| Formula | Symmetry | Case | Method | Remark | Result | lab value |
|---|---|---|---|---|---|---|
| AlScY2O6 | P-6m2, no. 187 | - | PBEsol | - | C13 127.1 GPa; C33 252.2 GPa; C44 100.5 GPa | - |
| SnSi11 | R3, no. 146 | - | r²SCAN | - | C13 33.24 GPa; C33 210.3 GPa; C44 49.33 GPa | - |
| InYAl2N4 | P-42m | - | PBE | - | C13 121.4 GPa; C33 209.5 GPa; C44 65.54 GPa; VRH Poisson's ratio 0.328; longitudinal sound speed in the polycrystalline material 6.812 km/s; shear sound speed (polycrystalline) 3.444 km/s | - |
| 2H-tungsten diselenide | - | - | optB88-vdW | - | C13 11.72 GPa; C33 46.55 GPa; C44 12.42 GPa; VRH Poisson's ratio 0.228 | WSe2 (2H, P63/mmc): C33 = 52.1 GPa (few layers, 300 K, Raman spectroscopy with linear chain analysis), C44 = 18.6 GPa (few layers, 300 K, Raman spectroscopy with linear chain analysis) |
| TiHfN2 | P4/mmm, no. 123 | using the HfZrN2 cell parameters | LDA | - | C13 79.17 GPa; C33 406.8 GPa; C44 131.3 GPa; VRH Poisson's ratio 0.199; longitudinal sound speed in the polycrystalline material 6.416 km/s; shear sound speed (polycrystalline) 3.932 km/s | - |
| TiSi2C3 | I-4m2 | - | r²SCAN | - | C13 135.9 GPa; C33 343.6 GPa; C44 83.08 GPa | - |
| zinc silicon nitride | P3m1, no. 156 | - | revPBE | - | C13 67.30 GPa; C33 342.1 GPa; C44 65.06 GPa; VRH Poisson's ratio 0.269; longitudinal sound speed in the polycrystalline material 7.628 km/s; shear sound speed (polycrystalline) 4.290 km/s | - |
| GaNaSe2 | I4/mcm, no. 140 | - | PBEsol | - | C13 11.12 GPa; C33 104.6 GPa; C44 13.16 GPa; VRH Poisson's ratio 0.295 | - |
| MoO2Se | P4/mmm, no. 123 | - | PBE | - | C13 27.60 GPa; C33 220.8 GPa; C44 31.48 GPa; VRH Poisson's ratio 0.279; longitudinal sound speed in the polycrystalline material 7.066 km/s; shear sound speed (polycrystalline) 3.914 km/s | - |
| CoMnK2F6 | P4/mmm, no. 123 | - | PBEsol | not the ground state | C13 47.69 GPa; C33 113.0 GPa; C44 26.05 GPa; max. atomic spin moment ms 3.985 μB | - |
| Al3PAsSb | P3m1 | - | PBEsol | - | C13 36.48 GPa; C33 134.8 GPa; C44 31.40 GPa; VRH Poisson's ratio 0.272; theoretical Vickers hardness (Hv, empirical model) 5.491 GPa; longitudinal sound speed in the polycrystalline material 5.721 km/s | - |
| Al2Co | I4/mmm, no. 139 | - | PBEsol | - | C13 117.5 GPa; C33 211.2 GPa; C44 148.5 GPa; VRH Poisson's ratio 0.299 | - |
| AgMo | R-3m, no. 166 | using the MoCu cell parameters | PBEsol | - | C13 231.9 GPa; C33 668.6 GPa; C44 130.0 GPa; VRH Poisson's ratio 0.392; longitudinal sound speed in the polycrystalline material 6.346 km/s; shear sound speed (polycrystalline) 2.679 km/s | - |
| CuGeSeTe | P4/mmm, no. 123 | - | PBEsol | - | C13 31.81 GPa; C33 125.4 GPa; C44 23.34 GPa; VRH Poisson's ratio 0.287; longitudinal sound speed in the polycrystalline material 4.206 km/s; shear sound speed (polycrystalline) 2.298 km/s | - |
| SnSi4C5 | P3m1 | - | PBE | - | C13 54.47 GPa; C33 476.3 GPa; C44 121.8 GPa | - |
| Ag3Pd | P-6m2, no. 187 | - | r2SCAN+rVV10 | - | C13 83.88 GPa; C33 210.2 GPa; C44 30.42 GPa; VRH Poisson's ratio 0.357; longitudinal sound speed in the polycrystalline material 4.111 km/s; shear sound speed (polycrystalline) 1.936 km/s | - |